Simulation summary

TiMn5Ga3Sn (Cm) / r2SCAN+rVV10 / E_f: -0.22 eV per atom
hexagonal TaVBe4 (P-6m2, #187) / r2SCAN / ρ: 6.99 g/cm^3 / E_compound − E_competing phases: 12 meV/atom / E_coh per atom: 4.87 eV per atom / DOS at the Fermi level: 0.42 per eV per atom
monoclinic LiFeAs2O7 (P21, #4) / r2SCAN+U / total magnetic moment per atom: 0.00 μ_B/atom
hexagonal ZrTiAl (P63/mmc, #194) / PBEsol / mean atomic volume: 18.1 Å^3/atom
rhombohedral ordered BSe0.5S0.5 (R-3m, #166) / r2SCAN / ρ: 3.49 g/cm^3 / E_compound − E_competing phases: 42 meV/atom / E_coh per atom: 4.76 eV per atom
tetragonal Li3Mn2NiP3 (P4/nmm, #129) / r2SCAN / ρ: 3.47 g/cm^3 / E_compound − E_competing phases: 27 meV/atom / E_coh per atom: 3.61 eV per atom / DOS at the Fermi level: 0.17 per eV per atom
orthorhombic CaTiF6 (Imma, #74) / r2SCAN / ρ: 1.90 g/cm^3 / E_compound − E_competing phases: 94 meV/atom / E_coh per atom: 5.33 eV per atom
monoclinic Tl2CuF4 (P21/c, #14) / r2SCAN / E_f: -1.89 eV per atom
hexagonal CsTiCl3 (P-6m2, #187) / PBE / E_f: -1.75 eV per atom [lab value: CsTiCl3 (P63/mmc): formation enthalpy -245.7 kcal/mol]
SrPdTl2 (Cmcm) / r2SCAN+rVV10 / mean atomic volume: 25.2 Å^3/atom [lab value: volume 25.20 Å³/atom (273 K, diffraction)]
tetragonal PtVO4 (I41md, #109) / PBE+U / total magnetic moment per atom: 0.00 μ_B/atom
orthorhombic MnO2 (Pbcn, #60) / r2SCAN+U+rVV10 / mean atomic volume: 9.1 Å^3/atom [lab value: MnO2 (P42/mnm): volume 9.25 Å³/atom (diffraction)]
rhombohedral K2BaOsO6 (R-3, #148) / r2SCAN / mean atomic volume: 16.8 Å^3/atom
orthorhombic LiLu2NbO6 (Pmn21, #31), spin-restricted / r2SCAN / ρ: 7.10 g/cm^3 / E_coh per atom: 6.70 eV per atom
hexagonal Fe6CdGe6 (P6/mmm, #191) / r2SCAN / site magnetic moment (max.): 2.53 μB / spontaneous magnetization: 0.00 T / modulus of the electron spin polarization P(EF): 0.0 % / energy advantage of parallel spin alignment over the best alternative arrangement: -30.4 meV per magnetic atom
tetragonal LaTa2B2C (I4/mmm, #139) / r2SCAN / total magnetic moment per atom: 0.00 μ_B/atom